{"formula": "ilmenite magnesium metastannate", "xc": "rigid-ion Morse (force field)", "atomic volume [A^3/atom]": 11.5}
{"formula": "cadmium telluride", "case": "8 GPa", "xc": "r2SCAN+D4", "atomic volume [A^3/atom]": 30.3, "measured": "CdTe (F-43m) at ambient pressure: volume = 34.01 Å³/atom (diffraction)"}
{"formula": "lanthanum scandate", "sg": "P6̄m2", "case": "6 GPa", "xc": "PBEsol", "atomic volume [A^3/atom]": 17.4, "measured": "LaScO3 (Pnma) at ambient pressure: volume = 13.31 Å³/atom (diffraction)"}
{"formula": "indium nitride", "case": "(0001) biaxial strain, ε = +3%", "xc": "revPBE+D3(BJ)", "atomic volume [A^3/atom]": 16.3, "measured": "unstrained InN (P63mc): volume = 15.39 Å³/atom (diffraction)"}
{"formula": "wurtzite boron nitride", "xc": "PBE", "atomic volume [A^3/atom]": 6.0, "measured": "BN (F-43m): volume = 5.91 Å³/atom (diffraction)"}
{"formula": "ceria (CeO2)", "sg": "Fm-3m", "case": "+1% biaxial strain in the (001) plane", "xc": "LAK", "atomic volume [A^3/atom]": 14.0, "measured": "unstrained CeO2 (Fm-3m): volume = 13.18 Å³/atom (298 K, diffraction)"}
{"formula": "O3-NaCoO2", "sg": "R-3m", "case": "at 5 GPa", "xc": "PBE", "atomic volume [A^3/atom]": 9.4}
{"formula": "NaCl-type strontium sulfide", "xc": "PET-OMAD-S+D3(BJ) (machine-learned potential)", "atomic volume [A^3/atom]": 25.6, "measured": "volume = 27.27 Å³/atom (diffraction)"}
{"formula": "beta-tin", "xc": "LDA", "atomic volume [A^3/atom]": 26.7, "measured": "volume = 27.06 Å³/atom (298 K, diffraction)"}
{"formula": "MgZn₂S₃", "sg": "I4̄m2", "xc": "PBEsol", "atomic volume [A^3/atom]": 20.3}
{"formula": "L12 MgAg₃", "case": "(001) biaxial strain, ε = -0.8%", "xc": "PET-OMat-S (machine-learned potential)", "atomic volume [A^3/atom]": 17.9, "measured": "unstrained MgAg3 (Pm-3m): volume = 17.34 Å³/atom (diffraction)"}
{"formula": "HfZrTi₂N₂", "sg": "Amm2", "xc": "r2SCAN", "atomic volume [A^3/atom]": 14.0}